Simulation summary

crystal	space group	system	functional	remark	result	lab value
HfRhSn	P-62c	-	SCAN	-	N(E) within ~0.4 eV of EF 0.314 states/eV per atom	-
rock-salt indium(II) selenide	Fm-3m	Ru substituting for In, 1 of 16 replaced	optB86b-vdW	-	N(E) within ~0.4 eV of EF 0.397 states/eV per atom	-
PtPd4InGe	P4/mmm	Ag substituting for Pt, 1 of 4 replaced	r2SCAN+rVV10	-	N(E) within ~0.4 eV of EF 0.298 states/eV per atom	-
La2RhCo3As4	C222	Ga substituting for As (site 1 of 3), 1 of 12 replaced	DFT-PBEsol	-	N(E) within ~0.4 eV of EF 0.658 states/eV per atom; spin polarisation near the Fermi level 4.97 %; net μ_spin per cell 2.427 μB; highest spin magnetic moment among all atomic sites 0.724 μB	-
Y5Bi4Te	I4/m	-	DFT-r2SCAN	doubtful	N(E) within ~0.4 eV of EF 0.286 states/eV per atom	-
ordered PtSe1.5Te0.5	P2/m	As substituting for Te, 1 of 4 replaced	r2SCAN+rVV10	-	N(E) within ~0.4 eV of EF 0.218 states/eV per atom	-
PtCuBi2	P-3m1	-	optB88-vdW	-	N(E) within ~0.4 eV of EF 0.406 states/eV per atom	-
Y3VPd12	P4/mmm	-	BEEF-vdW	-	N(E) within ~0.4 eV of EF 0.535 states/eV per atom	-
Ca2RhPt3	R-3m	Ir substituting for Pt, 1 of 12 replaced	SOGGA	-	N(E) within ~0.4 eV of EF 0.489 states/eV per atom	-
PtAg	Pmmn	Pb substituting for Ag, 1 of 16 replaced	HSE12s	-	N(E) within ~0.4 eV of EF 0.343 states/eV per atom	-
ordered W0.5Mo0.5GeSi	Amm2	-	MS1	-	N(E) within ~0.4 eV of EF 0.163 states/eV per atom	-
Cr2CoIrC	C2/m	-	DFT-PBEsol	-	N(E) within ~0.4 eV of EF 1.004 states/eV per atom	-
W4Ag	I4/m	-	DFT-HSE06	-	N(E) within ~0.4 eV of EF 0.581 states/eV per atom	-
Ir7Cu	Fm-3m	-	BLYP	-	N(E) within ~0.4 eV of EF 1.199 states/eV per atom	-
La2Au3AgSi4	P-4m2	In substituting for Au (5-fold site), 1 of 12 replaced	HSEsol	-	N(E) within ~0.4 eV of EF 0.239 states/eV per atom	-
La6Rh2CoPt	R3	-	DFT-PBEsol	-	N(E) within ~0.4 eV of EF 0.729 states/eV per atom	-
In2Te	P-3m1	-	OFR2	doubtful	N(E) within ~0.4 eV of EF 0.280 states/eV per atom	-
CaTiNbIr2	I-4m2	-	OFR2	-	N(E) within ~0.4 eV of EF 0.640 states/eV per atom	-
Fe2AlB2 MAB phase	-	-	optB88-vdW	-	N(E) within ~0.4 eV of EF 0.499 states/eV per atom; spin polarisation near the Fermi level -2.27 %; highest spin magnetic moment among all atomic sites 1.172 μB	ordered moment = 1.19 μB (powder, for Fe, 2 K, saturation magnetization per Fe atom)
FeCu4S4	I-42m	Mn substituting for Fe, 1 of 4 replaced	DFT (LDA)	-	N(E) within ~0.4 eV of EF 0.416 states/eV per atom; spin polarisation near the Fermi level 48.61 %; net μ_spin per cell 14.99 μB; highest spin magnetic moment among all atomic sites 3.159 μB	-
NpSbTe	P4/nmm	neutral Np vacancy, 24-atom cell	DFT-PBEsol	-	N(E) within ~0.4 eV of EF 2.081 states/eV per atom; spin polarisation near the Fermi level 86.39 %; highest spin magnetic moment among all atomic sites 3.509 μB	-
Nb2AlC MAX phase	P63/mmc	Se substituting for C, 1 of 8 replaced	DFT-PBEsol	-	N(E) within ~0.4 eV of EF 0.418 states/eV per atom	-
Y8O3N	C222	-	DFT-PBEsol	-	N(E) within ~0.4 eV of EF 0.718 states/eV per atom; mixing enthalpy with respect to I41/amd Y2O and I41/amd Y2N -11.82 meV atom⁻¹	-
Fe2Al3Si	Fd-3m	Ga substituting for Si, 1 of 4 replaced	DFT-PBEsol	-	N(E) within ~0.4 eV of EF 0.608 states/eV per atom	-